Computed values

| crystal | symmetry | case | measured | method | remark | result |
|---|---|---|---|---|---|---|
| ReO3-type AlF3 | - | - | - | PBE+D3(BJ) | - | electron effective mass 0.55 m_e |
| Zr2WTiSe8 | P2/m, monoclinic | free-standing 2D crystal, 2L | - | vdW-DF-cx | - | work function φ 5.31 eV |
| PtSeS | P3m1 | neutral Pt vacancy (next to 6 S), 36-atom cell, from the pure elements | - | rev-vdW-DF2 | - | formation energy E_f 3.48 eV |
| PbMnCl2I2 | P2/m, monoclinic | free-standing 2D crystal, 1 layer thick | - | GGA-PBE | - | net spin moment 0.83 μ_B/atom |
| ZrTaS2Se2 | Pm, monoclinic | - | - | r²SCAN+D3(BJ) | - | electronic density of states near the Fermi level (within about 0.2 eV) 0.362 states/eV per atom |
| rock-salt YSe | Fm-3m | neutral Y vacancy, 32-atom cell, Y-rich | - | PET-MAD-S 1.6 (machine-learned potential) | - | formation energy E_f 0.71 eV |
| PdNiAuAg | Cm, monoclinic | - | - | DFT-LDA | doubtful: it includes the strain energy of another functional's geometry | heat of formation 0.11 eV/atom |
| In | R-3m, rhombohedral | neutral boron in an interstitial position (B_i), 27 atoms per supercell, pure elements as reference | - | PET-OMat-S (machine-learned potential) | doubtful | formation energy E_f 1.92 eV |
| Au | Fm-3m | (110) surface, 22.9 Å film | - | GGA-PBE | - | electronic density of states near the Fermi level (within about 0.2 eV) 0.305 states/eV per atom |
| Fe4Co | R-3m | (0001) surface, 4.1 Å film | - | GGA-PBE | - | electronic density of states near the Fermi level (within about 0.2 eV) 0.852 states/eV per atom; spin polarisation in the vicinity of the Fermi level -71.01 %; maximum local spin moment 2.890 μ_B |
| H16As3PF4 | Cm | - | - | PBE+D3(BJ) | - | density 0.972 g/cm^3; mean nearest-neighbor separation 1.320 Å; lattice parameter a 22.01 Å; length of lattice vector b 5.904 Å; unit-cell parameter c 10.33 Å; cell angle beta (conventional cell) 117.7 deg |
| MnFe2Co | P4mm, tetragonal | - | - | GGA-PBE | - | heat of formation 0.01 eV/atom |
| MoCo3(111) surface | Pm-3m, cubic | 6.1 Å thin film | - | GGA-PBE | doubtful: it includes the strain energy of another functional's geometry | surface formation energy 2.53 J/m2 |
| Li6VCl8 | Fm-3m | neutral Cl vacancy (6-fold site), 30-atom cell, from the pure elements | - | PET-OMat-S (machine-learned potential) | - | formation energy E_f 4.71 eV |
| AuGa(010) surface | Pnma, orthorhombic | 5.6 Å thin film | - | r2SCAN meta-GGA | doubtful: it includes the strain energy of another functional's geometry | surface formation energy 0.86 J/m2 |
| Ru2GeSi | P21 | (100) surface, 4.8 Å film | - | GGA-PBE | - | mean nearest-neighbor separation 2.435 Å; separation of the film's two opposite outermost atomic planes 3.382 Å; shortest interatomic distance 2.376 Å |
| NbN | - | (10-10)-oriented slab, thickness ≈ 8 Å, In substituted for the outermost Nb | - | GGA-PBE | - | electronic density of states near the Fermi level (within about 0.2 eV) 0.329 states/eV per atom |
| LaSbTe | P4/nmm | (100) surface, 10.9 Å film | - | GGA-PBEsol | - | electronic density of states near the Fermi level (within about 0.2 eV) 0.445 states/eV per atom |
| ThPd2H2 | P6/mmm, hexagonal | - | - | MACE-MPA-0 (machine-learned potential) | - | atomic volume 13.6 A^3/atom |
| YScN2(110) surface | P4/mmm, tetragonal | 11.8 Å thin film | - | r2SCAN meta-GGA | - | ionization energy 3.34 eV |
| NbW3S8 | Pmm2, orthorhombic | neutral lithium in an interstitial position (Li_i), calculated in a cell of 24 atoms | - | PBE+D3(BJ) | - | electronic density of states near the Fermi level (within about 0.4 eV) 0.131 states/eV per atom |
| alpha-quartz GeO2(0001) surface | - | 15.2 Å thin film | - | GGA-PBE | - | electron affinity χ 4.88 eV |
| hP12-WB2 | P6_3/mmc, hexagonal | substitutional oxygen on the boron site (OB) (site 3 of 3), 12.5% O doping | - | r2SCAN meta-GGA | - | electronic density of states near the Fermi level (within about 0.4 eV) 0.320 states/eV per atom |
| TiCoO3 | R-3 | - | volume 10.27 Å³/atom (diffraction) | GGA-PBE | - | atomic volume 10.4 A^3/atom |
| CoNb3S6 | P6_322, hexagonal | - | - | RPBE | - | electronic density of states near the Fermi level (within about 0.4 eV) 0.474 states/eV per atom |
| RuIr2NiAl4 | Pmmm, orthorhombic | - | - | GGA-PBE | - | electronic density of states near the Fermi level (within about 0.4 eV) 0.258 states/eV per atom |
| InGaS3(010) surface | Cc, monoclinic | 10.0 Å thin film | - | GGA-PBEsol | - | ionization energy 5.64 eV |
| Ti2SO(010) surface | Imm2, orthorhombic | 6.1 Å thin film | - | r2SCAN meta-GGA | doubtful: it includes the strain energy of another functional's geometry | surface formation energy 1.66 J/m2 |
| AlGa2Nb3N8 | Pm, monoclinic | - | - | SevenNet-l3i5 (machine-learned potential) | - | atomic volume 14.1 A^3/atom |
| MgZn3O4 | Cm, monoclinic | substitutional manganese on the zinc site (MnZn) (site 3 of 3), 1/18 substitution | - | GGA-PBEsol | - | net magnetic moment of the simulation cell (spin only) 4.987 μ_B; maximum local spin moment 3.785 μ_B |
| Sc2In | P63/mmc | (10-10) surface, 8.6 Å film | - | DFT-LDA | - | theoretical E_gap 0.00 eV |
| KYC4(010) surface | C2/m, monoclinic | 3.9 Å thin film | - | DFT-LDA | - | ionization energy 6.16 eV |